Calculated properties

Q: What does HSE06 hybrid DFT give for KAlSeTe [P21]?
A: The volume is 32.6 Å³/atom.

Task: estimate the r2SCAN meta-GGA result for CuTa3Nb2Ru6 intermetallic [P4mm].
Answer: density 12.62 g/cm³, mean distance to the nearest neighbour 2.664 Å, lattice constant a 3.128 Å, lattice constant c 18.81 Å and mean distance from the Cu site to its 8 nearest neighbours 2.628 Å

Task: estimate the MS-PBEl result for LaY4 intermetallic [R-3m].
Answer: volume 34.1 Å³/atom

Task: estimate the TASK result for CO2 [P6222].
Answer: mean electron mass 1.21 m_e

Task: estimate the r2SCAN meta-GGA result for the strontium tungsten selenide Sr3WSe6 [C2/m].
Answer: density 5.209 g/cm³, mean distance to the nearest neighbour 2.687 Å, lattice constant a 12.43 Å, lattice constant b 7.382 Å, lattice constant c 7.566 Å and β of the conventional cell 122.3 °

Task: estimate the HSE06 hybrid DFT result for RaSiCl6 [R-3].
Answer: computed smallest direct gap 4.543 eV and hole mass (harmonic mean over directions) 8.092 m_e

Task: estimate the DFT (PBEsol) result for ST12 Si.
Answer: computed smallest direct gap 1.278 eV
Experimentally, Si (Fd-3m) has a smallest direct gap of 3.4 eV (300 K).

Task: estimate the PET-MAD-S 1.6 (machine-learned potential) result for Sc2Au4Cd3 [P-3m1].
Answer: elastic constant C44 15.97 GPa, Poisson's ratio (Hill average) 0.410, longitudinal speed of sound in a polycrystal 3.015 km/s, transverse speed of sound in a polycrystal 1.178 km/s and elastic Debye temperature 148.1 K

Task: estimate the DFT (PBEsol) result for CoFePtNi intermetallic [P4mm].
Answer: net moment 1.41 μB/atom
Experimentally, CoFePtNi (alloy, Fm-3m) has a saturation moment per atom of 1.452 μB (50 K, isothermal magnetization).

Task: estimate the M08-HX result for LiSbS2 [Pnma] (pressurized to 3 GPa).
Answer: computed band gap 4.83 eV

Task: estimate the r²SCAN+rVV10 result for Ba3Sr2CaPd3Ag3 [C2] (+2% (100) biaxial strain).
Answer: density of states within about 0.4 eV of the Fermi level 0.484 states/eV per atom, energy relative to the unstrained cell 4.733 meV/atom and mean in-plane stress, positive in tension 1.215 GPa

Q: What does EV93 give for Pd4Ni4Pt intermetallic [I4/mmm]?
A: The computed band gap is 0.00 eV.